Computed values

When bulk SrTe (Fm-3m) is measured, the smallest direct gap is 3.6 eV (optical spectroscopy). GW (G0W0 from r²SCAN) predicts that the (10-10) surface plane of SrTe (P63/mmc, #194) (11.9 Å film) has a calculated VBM–CBM gap of 3.60 eV.